Calculated properties

[GGA-PBEsol] alpha-aluminum, at 4 GPa: cell volume per atom = 15.5 Å^3/atom [observed: Al (Fm-3m) at ambient pressure: volume 16.41 Å³/atom (diffraction)]
[GGA-PBEsol] Mg₃CdGe₂Si₂N₈ (space group P1, triclinic): electron band mass = 0.29 mₑ
[r2SCAN meta-GGA] AuMn intermetallic (space group Pm-3m, cubic) (remark: not the ground state): density of electronic states g(E) within roughly 0.2 eV on either side of the Fermi level = 0.421 states/eV per atom, average electron speed at the Fermi level = 9.180 10⁵ m/s, spin polarisation in the vicinity of the Fermi level = -34.64 %, largest local spin magnetic moment μ_spin = 4.158 Bohr magnetons [observed: AuMn (body-centred tetragonal, c/a < 1, P4/mmm): ordered moment 4.2 μB (for Mn)]
[rigid-ion Morse (force field)] MgZn₂O₃ (magnesium zinc oxide) (space group Imm2, orthorhombic), +2.4% uniaxial strain along [001]: cell volume per atom = 11.8 Å^3/atom
[r2SCAN meta-GGA] GeScSbSe₂Te₂ (space group I-4m2, tetragonal), +1.2% uniaxial strain along [001]: E(ε) − E(0) = 1.467 meV atom⁻¹, σ (uniaxial, tension positive) = 1.413 GPa
[RPBE] MnSe (space group P63/mmc), +3.6% biaxial strain in the (11-20) plane, other dimensions held (remark: not the ground state): density of electronic states g(E) within roughly 0.2 eV on either side of the Fermi level = 0.568 states/eV per atom, average electron speed at the Fermi level = 4.334 10⁵ m/s, spin polarisation in the vicinity of the Fermi level = 14.41 %, largest local spin magnetic moment μ_spin = 3.832 Bohr magnetons
[GGA-PBE] chromium diboride (CrB₂) (space group P6₃/mmc, hexagonal): E_f = -0.41 eV/atom [observed: CrB2 (C32, hexagonal, P6/mmm): formation enthalpy -31 kcal/mol]
[GGA-PBEsol] Cr₂VAs₂I₂ (space group C2/m, monoclinic), +2.4% uniaxial strain along [001], other dimensions held: average nearest-neighbor distance = 2.553 Å, minimum distance from As to its nearest neighbors = 2.447 Å, distance from arsenic to the furthest atom in its first coordination sphere = 2.505 Å
[r2SCAN meta-GGA] cubic potassium hexachlorotellurate, at 1 GPa: hole effective mass (harmonic mean over directions) = 1.613 mₑ
[GGA-PBEsol] MgCo₃O₄ (magnesium cobalt oxide) (space group P2/m, monoclinic), -3.6% uniaxial strain along [010], other dimensions held: average nearest-neighbor distance = 2.037 Å, minimum distance from Mg to its nearest neighbors = 2.049 Å, distance from magnesium to the furthest atom in its first coordination sphere = 2.070 Å
[PBE+D3(BJ)] lead metagermanate (PbGeO₃) (space group Cmcm, orthorhombic): computed Eg (direct) = 1.903 eV
[SevenNet-0 (machine-learned potential)] InGa3N4 (space group Amm2): lowest zone-centre optic mode frequency (negative when imaginary) = 105.6 cm^-1
[mBJ] perovskite potassium nickel trifluoride, +2.4% uniaxial strain along [110] (remark: doubtful): electron band mass = 3.00 mₑ
[r2SCAN meta-GGA] Pd₃Cd₄ intermetallic (space group C2/m, monoclinic): DOS at the Fermi level = 0.336 states/eV per atom
[PET-OMat-S (machine-learned potential)] hcp Ru (space group P63/mmc), -1% biaxial strain in the (0001) plane: cell volume per atom = 13.6 Å^3/atom [observed: unstrained Ru (P63/mmc): volume 13.55 Å³/atom (diffraction)]
[vdW-DF-cx] zirconium germanate (ZrGeO₄) (space group Cmmm, orthorhombic) (remark: doubtful: it includes the strain energy of another functional's geometry): E_f = -2.57 eV/atom
[HSE06@PBE] In4Ga4SSe7 (space group Pm), -1.2% uniaxial strain along [010]: computed energy band gap = 1.31 eV
[r2SCAN meta-GGA] SrSn₂ intermetallic (space group P6/mmm, hexagonal), on the lattice of SrGa2 (remark: doubtful): average electron speed at the Fermi level = 6.503 10⁵ m/s
[r2SCAN meta-GGA] Ni (space group Fm-3m): cell volume per atom = 10.5 Å^3/atom [observed: volume 10.94 Å³/atom (293 K, diffraction)]
[PET-MAD-S 1.6+D3(BJ) (machine-learned potential)] InAl₃N₄ (indium aluminum nitride) (space group Pm, monoclinic): cell volume per atom = 11.5 Å^3/atom
[GGA-PBE] elpasolite Cs2LiYCl6 (space group Fm-3m), +0.5% biaxial strain in the (110) plane: ρ = 3.171 g/cc, average nearest-neighbor distance = 2.868 Å, minimum distance from Y to its nearest neighbors = 2.648 Å, distance from yttrium to the furthest atom in its first coordination sphere = 2.649 Å, ε⊥ (normal to the (110) plane) = -0.352 % [observed: unstrained Cs2LiYCl6 (Fm-3m): density 3.31 g/cm³]
[PBE+U] Mn₃AsO₄F₃ (space group R3, rhombohedral): computed Eg sampled on the k-grid (possibly larger than the full-zone gap, set to 0 when less than 0.1 eV) = 2.55 eV
[PBE0@PBE] stannic oxide (SnO₂) (space group P6₃mc, hexagonal), +4.5% biaxial strain in the (0001) plane: computed energy band gap = 2.58 eV [observed: SnO2 (P42/mnm): band gap 3.6 eV (n-type)]
[r2SCAN meta-GGA] Ir₇Pt intermetallic (space group Cmmm, orthorhombic): density of electronic states g(E) within roughly 0.2 eV on either side of the Fermi level = 0.966 states/eV per atom